DFT results

Crystal & Symmetry & System & Functional & Remark & Calculated band gap [eV] & observed \\
\hline
Li$_2$RbCsBr$_4$ & Imm2 & sheared by +2.4% between the [100] and [010] axes & LDA & - & 3.93 & - \\
Sn$_5$CdO$_6$ & - & nanosheet, biaxial strain ε$_∥$ = -1.6% & r2SCAN+rVV10 & - & 1.59 & - \\
Y2Ni3TlGe4 & P-4m2 & - & vdW-DF-cx & - & 0.00 & - \\
BeLiNaGeSe$_4$ & I$\bar{4}$ & [001] axis strained uniaxially by +1% & SCAN0 & - & 3.96 & - \\
SnMg$_2$SiAs$_4$ & I$\bar{4}$ & (100) biaxial strain, ε = -2% & HSE06 & - & 1.98 & - \\
Ru5Rh3 & Im-3m & on the lattice of Ru5Co3 & HSE06 & - & 0.00 & - \\
BiLi$_3$O$_4$ & I$\bar{4}$3m & in the unit cell of Li$_3$NbO$_4$ & GW (G₀W₀@r2SCAN) & - & 3.74 & - \\
fcc Ar & - & at a pressure of 1.5 GPa & HSE06+D3 & - & 10.52 & Ar (fcc, Fm-3m) at ambient pressure: band gap 14.2 eV \\
Ti$_2$YLiO$_6$ & R3 & - & HSE06 & - & 4.85 & - \\
NaCl-type InAs & - & - & HSE06 & - & 0.00 & InAs (zinc blende, F-43m): band gap 0.36 eV \\
Ti4PAsSb2 & P2/m & - & HSE06 & - & 0.00 & - \\
hexagonal-diamond Ge & P63/mmc & +4.5% shear strain between [0001] and [1-100] & r2SCAN & - & 0.00 & - \\
TiSc$_3$O & Pm$\bar{3}$m & - & PBEsol & not the ground state & 0.00 & - \\
N & P6$_3$/mmc & - & r2SCAN+D3(BJ) & - & 7.39 & N2 (Pa-3): optical gap 8.5 eV (film, 6 K, VUV absorption) \\
rutile-type ZrO2 & P42/mnm & - & PBE0 & - & 6.03 & ZrO2 (phase not stated): band gap 5.8 eV (gate oxide) \\
CdMg$_3$NaP$_3$ & Pmm2 & - & HSE06 & - & 1.23 & - \\
CdBaCs$_2$As$_2$ & P$\bar{4}$m2 & - & HSE06 & - & 0.74 & - \\
InScTeS$_5$ & P1 & in the unit cell of InGaTeS$_5$ & HSE06 & - & 2.29 & - \\
Ti$_4$TaS$_6$Se$_4$ & P3m1 & - & BEEF-vdW & - & 0.00 & - \\
Al$_4$AuNiSr$_2$ & Amm2 & - & r2SCAN & - & 0.00 & - \\
PbH3F2NOS & P-1 & at 0.5 GPa & HSE06+D3 & - & 5.64 & - \\
CuH4WNTe4 & I-4 & - & HSE06+D3 & - & 1.16 & - \\
C$_{10}$H$_7$Br$_2$NO$_3$S & P$\bar{1}$ & - & DD-RSH-CAM & - & 5.38 & - \\
Hg$_2$SnPb$_3$Te$_6$ & Cmmm & - & LDA & - & 0.00 & - \\
PbTeS4 & P2/m & - & LDA & - & 0.00 & - \\
Al$_4$Pd$_5$Y & P4/mmm & [100] axis strained uniaxially by -0.75% & HISS & - & 0.00 & - \\
CdHg$_3$S$_4$ & P$\bar{4}$3m & - & PBEsol & - & 0.00 & - \\
LaCu4Sn2 & I4/mcm & on the lattice of SrCu4Sn2 & HISS & - & 0.00 & - \\
Au2KPSe4 & I222 & - & MGGAC & - & 1.34 & - \\
CrB-type MnB & - & (010) biaxial strain, ε = +0.8% & r2SCAN & - & 0.00 & unstrained MnB (Pnma): band gap 0 eV (a metal, no gap) \\
NbTaN$_2$ & Imm2 & (001) biaxial strain, ε = +2.4% & r2SCAN & - & 0.00 & - \\
GeH$_3$BCl$_5$NSi & P2$_1$/m & at a pressure of 1 GPa & GLLB-SC & - & 7.84 & - \\